Q: What does DFT-r2SCAN give for cubic Ti6MgN8 (Fm-3m, #225)?
A: The formation energy per atom is -1.64 eV/atom.

Q: What does DFT-HSE06 give for orthorhombic SnGa2O4 (Ama2, #40)?
A: The formation energy per atom is -1.71 eV/atom.

Task: estimate the r2SCAN+U result for Ra3Mo2O9 (Cm).
Answer: formation energy per atom -2.64 eV/atom

Task: estimate the DFT-r2SCAN result for W9Tc11Zn3Si37 (P4mm).
Answer: formation energy per atom -0.38 eV/atom

Q: What does DFT-r2SCAN give for hexagonal Ta3AlN4 (P63/mmc, #194)?
A: The formation energy per atom is -1.36 eV/atom.

Task: estimate the HSE06+D3 result for monoclinic Ge2P2Se6 (Pc, #7).
Answer: formation energy per atom -0.17 eV/atom

Q: What does r2SCAN+U give for scheelite WSrO4?
A: The formation energy per atom is -2.83 eV/atom.
Experimentally, it has a formation enthalpy of -1639 kJ/mol (298 K, Barin's thermochemical tables).

Task: estimate the DFT-r2SCAN result for hexagonal SnNiZr (P-62m, #189).
Answer: formation energy per atom -0.55 eV/atom

Q: What does HSE06+D3 give for rhombohedral ordered MgTe0.2Se0.8 (R3m, #160)?
A: The formation energy per atom is -1.37 eV/atom.

Task: estimate the DFT-HSE06 result for tetragonal TaRhO4 (I41md, #109).
Answer: formation energy per atom -2.11 eV/atom

Task: estimate the r2SCAN+rVV10 result for trigonal Hf4In2C3Bi2 (P-3m1, #164).
Answer: formation energy per atom -0.69 eV/atom

Q: What does r2SCAN+U give for BaZnO2 (P3121)?
A: The formation energy per atom is -2.34 eV/atom.

Task: estimate the DFT-r2SCAN result for tetragonal Ta3Tl3O10 (I41/amd, #141).
Answer: formation energy per atom -2.37 eV/atom

Task: estimate the DFT-r2SCAN result for rhombohedral CuIr (R-3m, #166).
Answer: formation energy per atom 0.07 eV/atom

Q: What does DFT-r2SCAN give for TiWC2 (P63/mmc)?
A: The formation energy per atom is -0.61 eV/atom.

Task: estimate the DFT-r2SCAN result for Sb2O5 (C2/c).
Answer: formation energy per atom -1.42 eV/atom
Experimentally, it has a formation enthalpy of -963 kJ/mol.